Computed values

* LiAlSn₂P₄ (space group I4̄), external pressure of 1.5 GPa: HSE06@PBE theoretical band gap 1.93 eV
* graphane (CH) (space group P3̄m1): DFT (LDA) theoretical band gap 3.42 eV
* cubic lead(II) zirconate: DFT (r2SCAN) volume 14.4 Å³ per atom; vs measured: PbZrO3 (Pbam): volume = 14.25 Å³/atom (300 K, diffraction)
* NbWTi₂O₈ (space group Imm2): revPBE density of states within about 0.4 eV of the Fermi level 0.596 states/eV per atom
* BiSbTe₂ (space group P3m1): PBE+D3(BJ) lattice constant a 4.355 Å, lattice constant c 23.73 Å, density 7.489 g/cm³, mean distance to the nearest neighbour 3.061 Å
* NaCl (common salt) (space group P6₃/mmc): DFT-PBEsol theoretical smallest direct gap 4.728 eV; vs measured: NaCl (Fm-3m): band gap = 9.0 eV
* TiMoSe2S2 (space group P-6m2), -3% biaxial strain in the (0001) plane, other dimensions held: DFT (r2SCAN) density of states within about 0.2 eV of the Fermi level 0.210 states/eV per atom
* TaP (tantalum monophosphide) (space group P6̄m2), -1.5% equibiaxial strain in (112̄0): DFT-PBE volume 15.6 Å³ per atom
* InPGe (space group P6₃/mmc): PET-OMat-S (machine-learned potential) (remark: doubtful: it relaxed to a cell whose proportions differ from the given one's by over 8%) volume 23.0 Å³ per atom
* In₂NP (space group P4̄m2): DFT (LDA) volume 19.6 Å³ per atom
* ordered Cd₀.₄Zn₀.₆S (space group R3m), +1.2% equibiaxial strain in (0001): DFT-PBEsol lattice constant a 3.953 Å, lattice constant c 48.08 Å, density 4.450 g/cm³, mean distance to the nearest neighbour 2.365 Å, shortest distance from S to its first shell of neighbours 2.313 Å, longest distance from S to its first shell of neighbours 2.518 Å
* In2AuSb3 (space group Imm2): DFT-PBE density of states within about 0.2 eV of the Fermi level 0.491 states/eV per atom
* ordered W₀.₅Mo₀.₅Se₂ (space group Pmma), (001) biaxial strain, ε_∥ = +1%, ε_⊥ = 0: DFT (LDA) theoretical smallest direct gap 1.077 eV; vs measured: unstrained W0.5Mo0.5Se2 (alloy, P63/mmc): smallest direct gap = 1.6 eV (80 K, reflectance)
* NaBr (space group P63/mmc), started as wurtzite: revPBE formation energy -1.69 eV per atom; vs measured: NaBr (Fm-3m): formation enthalpy = -86 kcal/mol, or -1.86 eV/atom (298 K)
* TiS₂ (titanium disulphide) (space group P6₃mc): PBE+D3(BJ) elastic constant C33 49.26 GPa, elastic constant C44 9.33 GPa
* SnPtS₄ (space group C2/m), +1.5% equibiaxial strain in (001): PBE+D3(BJ) (remark: doubtful) mean electronic relative permittivity 10.63, long-wavelength refractive index (mean over directions) 3.260
* Pb3ZrTi2O9 (space group P4mm): DFT-PBE lowest optical phonon at the zone centre (negative if imaginary) 28.34 cm⁻¹
* InBNP (space group R3m): PET-OMat-S (machine-learned potential) bulk modulus 122 GPa
* Ga₂AlBAs₄ (space group Pm): MS2 theoretical smallest direct gap 1.006 eV
* TaMoW2 (space group Pmmm), on the lattice of TaNbW2: DFT-PBEsol density of states within about 0.2 eV of the Fermi level 0.411 states/eV per atom, mean Fermi velocity 7.407 10⁵ m/s
* TiYTa₂O₈ (space group C2): PBEsol+U electron effective mass 1.47 electron masses
* RuFe2Ni (space group P4/mmm), +3% uniaxial strain along [001], other dimensions held: DFT-PBEsol (remark: doubtful) energy relative to the unstrained cell 9.769 meV/atom
* Rb₂PtC₂ (space group P3̄m1), at the lattice parameters of Cs₂PtC₂: DFT (r2SCAN) electron effective mass 0.28 electron masses
* Heusler MnPd₂Ge (space group Fm3̄m): DFT-PBEsol density of states within about 0.2 eV of the Fermi level 0.492 states/eV per atom, mean Fermi velocity 5.666 10⁵ m/s, spin polarisation near the Fermi level -11.03 %, largest spin moment on one atom 3.764 μB